Computed values

Compound, Space group, Case, experimental value, Theory, Remark, Result
Li5TiNAs2, P4/mmm, -, -, MACE-MPA-0 (machine-learned potential), -, elastic constant C44 47.19 GPa
Pb2ZrRuO6 (lead zirconium ruthenium oxide), P4/mmm, -, -, AM05, -, total magnetic moment per atom 0.16 μB per atom
PbBi2ZrO6 (lead bismuth zirconium oxide), Pmm2, -, -, r²SCAN, -, crystal density 7.691 g/cm3; average nearest-neighbour interatomic distance 2.142 Å; lattice parameter a 3.726 Å; length of lattice vector b 7.888 Å; unit cell dimension c 5.967 Å; average distance from the Zr site to its first coordination shell 1.876 Å
Cd2PH, P-6m2, at 6 GPa, -, r²SCAN, -, lattice parameter a 4.228 Å; unit cell dimension c 4.953 Å; crystal density 5.561 g/cm3; average nearest-neighbour interatomic distance 2.441 Å; mean distance d_avg of the 5 nearest atoms from the Cd site 2.455 Å
zincblende ZnS, F-43m, +0.5% biaxial strain in the (111) plane, unstrained ZnS (F-43m): volume 19.78 Å³/atom (diffraction), LDA, -, atomic volume 18.6 Å³/atom
In2Ga2P3Sb, Amm2, "+3% biaxial strain in the (010) plane, other dimensions held", -, MACE-MPA-0 (machine-learned potential), -, total energy per atom referenced to zero strain 19.46 meV atom⁻¹; average in-plane stress (tensile positive) 3.787 GPa
InBNAs, R3m, -, -, PET-OMat-S (machine-learned potential), -, atomic volume 15.3 Å³/atom
ordered Sc0.5Al0.5N, P3m1, +2.4% uniaxial strain along [11-20], -, GGA-PBE, -, static εr 12.2
WMoSe4, P-6m2, +0.75% biaxial strain in the (0001) plane, -, PBE+D3(BJ), -, strain component in the direction normal to (0001) -0.292 %
VSi5C6, P-4m2, +2.25% uniaxial strain along [001], -, r²SCAN, -, computed band gap Eg 0.00 eV
LaYN2, P4/mmm, -, -, r²SCAN, -, atomic volume 16.7 Å³/atom
Cd6Se5Te, Cm, +0.75% biaxial strain in the (010) plane, -, GGA-PBEsol, doubtful: the gap is so narrow that the bands may be inverted, direction-averaged hole mass mh (harmonic mean) 0.125 m₀
fluorite-type Al2Cu, Fm-3m, -0.5% biaxial strain in the (111) plane, "unstrained Al2Cu (Al2Cu type, I4/mcm): band gap 0 eV (a metal, no gap)", GGA-PBE, -, computed band gap Eg 0.00 eV
Sn2Pb3SeTe4, Cm, -, -, PET-MAD-S 1.6 (machine-learned potential), -, atomic volume 33.3 Å³/atom
Sb2Se3, -, sheet, -, GGA-PBEsol, -, average nearest-neighbour interatomic distance 2.691 Å; z_max − z_min of the atomic positions 6.011 Å; lattice parameter a 3.972 Å; length of lattice vector b 9.968 Å; average distance from the Se site to its first coordination shell 2.739 Å
Sc5Cr2C7 (scandium chromium carbide), Cmmm, -, -, GGA-PBE, -, atomic volume 11.8 Å³/atom